First-principles data

According to HSE06, V2MnBaK2O8 (space group No. 164) has a computed lowest direct bandgap of 4.47 eV, a D_calc of 3.97 g/cm³ and an energy above the lowest-energy combination of other phases of -7 meV/atom.
According to HSE06, Cu3AsSe2S2 (space group No. 5) has a computed lowest direct bandgap of 0.37 eV and a computed electronic band gap Eg with SOC included of 0.23 eV.
According to HSE06, ZnMgSi2P4 (space group No. 82) has a computed lowest direct bandgap of 2.02 eV.
At the HSE06 level, Ca2BaP2 (space group No. 164) shows a computed lowest direct bandgap of 2.25 eV.
According to HSE06, CaTi2O4-type Al2MgO4 has a computed lowest direct bandgap of 7.13 eV.
According to HSE06, SrB2O4 (space group No. 60) has a computed lowest direct bandgap of 6.93 eV and a computed electronic band gap Eg with SOC included of 6.83 eV.
According to HSE06, BaBr2O6 (space group No. 15) has a computed lowest direct bandgap of 5.95 eV.
According to r2SCAN, Mg2ZnO3 (space group Immm) has a computed lowest direct bandgap of 4.38 eV.
When BN (hexagonal (layered), P63/mmc) is measured, the smallest direct gap is 6.42 eV (film, 300 K, photocurrent excitation spectroscopy). At the HSE06 level, BN (space group Fm-3m) shows a computed lowest direct bandgap of 7.26 eV.
According to HSE06, TlLi5Cl8 (space group No. 65) has a computed lowest direct bandgap of 3.68 eV.
According to HSE06, YSrNaH6 (space group No. 143) has a computed lowest direct bandgap of 4.73 eV.
At the HSE06 level, Pb2K2Se3 (space group No. 15) shows a computed lowest direct bandgap of 2.02 eV.
At the HSE06 level, CuGeON (space group Pmc21) shows a computed lowest direct bandgap of 2.70 eV and a computed electronic band gap Eg with SOC included of 2.31 eV.
At the HSE06 level, P2Cl4 (space group P21/c) shows a computed lowest direct bandgap of 2.92 eV.
At the HSE06 level, Be2MgTe3 (space group No. 9) shows a computed lowest direct bandgap of 3.10 eV and a computed electronic band gap Eg with SOC included of 2.47 eV.
At the HSE06 level, PbBi6Te10 (space group R-3m) shows a computed lowest direct bandgap of 0.85 eV and a computed electronic band gap Eg with SOC included of 0.09 eV.
At the HSE06 level, Ti3MnSe6 (space group No. 148) shows a computed lowest direct bandgap of 0.85 eV.
At the HSE06 level, CsSb2S4 (space group No. 2) shows a computed lowest direct bandgap of 2.45 eV.
At the HSE06 level, HgMgTe2 (space group No. 122) shows a computed lowest direct bandgap of 1.57 eV and a computed electronic band gap Eg with SOC included of 1.28 eV.
Experimentally, Mg2FeH6 (Fm-3m) has a density of 2.74 g/cm³. According to HSEsol, Mg2FeH6 (space group Fm-3m) has a computed lowest direct bandgap of 4.14 eV and a D_calc of 2.93 g/cm³.
At the HSE06 level, MgMnTe2 (space group P-4m2) shows a computed lowest direct bandgap of 3.25 eV and a computed electronic band gap Eg with SOC included of 3.07 eV.
According to HSE06, InKRb2F6 (space group No. 225) has a computed lowest direct bandgap of 7.78 eV.
According to HSE06, BaN3Cl (space group No. 11) has a computed lowest direct bandgap of 5.54 eV.
According to HSE06, Ra2IrO5 (space group Pnma) has a computed lowest direct bandgap of 1.99 eV.